When a two-dimensional crystal of InGaSSe (#186) (2-layer) is calculated with HSE06@PBE, the calculated band gap Eg is 2.02 eV.

When a two-dimensional crystal of Mo2S3Se (#11) (1 ML) is calculated with LDA, the calculated band gap Eg is 1.61 eV. Experimentally, Mo2S3Se (alloy, P63/mmc) has an optical gap of 1.79 eV (1 layer, photoluminescence).